Calculated properties

| compound | space group | case | measured | theory | remark | result |
|---|---|---|---|---|---|---|
| La₂GeI₂ | P3̄m1 | - | - | vdW-DF-cx | - | formation energy -1.28 eV/atom |
| Ba₆Mo₃O₁₁ | Immm | - | - | r²SCAN+U | - | magnetic moment 0.00 μB/atom |
| CuCr₂Se₂SCl | P4₁ | - | - | r²SCAN | - | electron mass in the lightest direction 0.71 mₑ; electron mass in the heaviest direction 0.97 mₑ; density-of-states mass of the electrons 0.48 mₑ; electrons' distance to the next band at their edge 0.11 eV; electrons' least distance to the next band, among the states near their edge 0.02 eV; distance from the electrons' edge to the other spin's 0.42 eV |
| Y₂FeAl₄Ge₂ | I4/mmm | - | - | r²SCAN | - | magnetic moment 0.00 μB/atom |
| BaInSn | Imm2 | - | - | r²SCAN | - | volume 34.8 Å³/atom |
| NiMnO(PO₄) | C2/c | - | - | r²SCAN+U | - | formation energy -2.10 eV/atom |
| IrTeBr | P3̄m1 | - | - | r²SCAN | - | volume 26.9 Å³/atom |
| CuNbN₂ | R3̄m | - | - | HSE06 | - | formation energy -0.50 eV/atom |
| ThMnSi₂ | Cmcm | - | - | r²SCAN | - | volume 18.6 Å³/atom |
| Nd3FeO6 | Cmc21 | - | - | r²SCAN+U | 4f moments left out | largest atomic moment 3.74 μB; magnetisation 0.39 T; lead of parallel spins over the best other order 1 meV per magnetic atom |
| La₂NiAu | P2₁/m | - | - | r²SCAN | - | formation energy -0.55 eV/atom |
| MoS₂ | Pm | - | MoS2 (R3m): volume 17.61 Å³/atom (diffraction) | GGA-PBE | - | volume 19.5 Å³/atom |
| Rh₂IrPtAl₄ | P4/mmm | - | - | r²SCAN | - | density 10.71 g/cm³; energy above competing phases 32 meV/atom; cohesive energy 5.85 eV/atom; states at Fermi level 0.21 per eV per atom |
| KLi₄Br₅ | P2₁ | - | - | r²SCAN+rVV10 | - | energy above competing phases 40 meV/atom |
| LaCu | Pm-3m | - | - | r²SCAN | - | formation energy -0.11 eV/atom |
| Ba4CaPtCd2 | Fmmm | - | - | r²SCAN | - | volume 40.1 Å³/atom |
| YbTaO2N | Pnma | - | - | r²SCAN | - | formation energy -2.64 eV/atom |
| Li₄CuAlSe₄ | P2₁/m | - | - | r²SCAN+rVV10 | - | volume 18.4 Å³/atom |
| RbFeF₃ | Cmmm | - | - | HSE06 | - | narrowing of the HSE06 gap on aligning the spins 0.74 eV; HSE06 gap with parallel spins 3.37 eV |
| Li₃MoO₄(OH) | R3m | - | - | r²SCAN+rVV10 | - | magnetic moment 0.00 μB/atom |
| NiZr₄S₈ | P3m1 | double counting: fixed, kelvin: 600 | - | PBEsol+DMFT at 600 K with a fixed double counting, paramagnetic | - | paramagnet's gap by DMFT 0.0 eV; mass enhancement by DMFT 2.7; electronic heat capacity coefficient γ by DMFT, per formula unit 7.4 mJ/(mol K²); paramagnet's largest lasting local moment along one axis by DMFT 0.6 μB; largest instantaneous local moment along one axis by DMFT 1.05 μB |
| Pd₆InPb | Fm3̄m | - | - | r²SCAN | - | bulk modulus 153 GPa |
| Be(BF₄)₂ | I4̄2d | - | - | G0W0 with the Bethe-Salpeter equation (from r²SCAN) | - | computed optical gap by G0W0 and the Bethe-Salpeter equation 11.97 eV; energy of the lowest direct exciton by G0W0 and the Bethe-Salpeter equation 12.02 eV; computed binding energy of the exciton that the optical gap counts 2.55 eV |
| NiMnCrO₄ | Imma | - | - | r²SCAN+U | - | density 5.18 g/cm³ |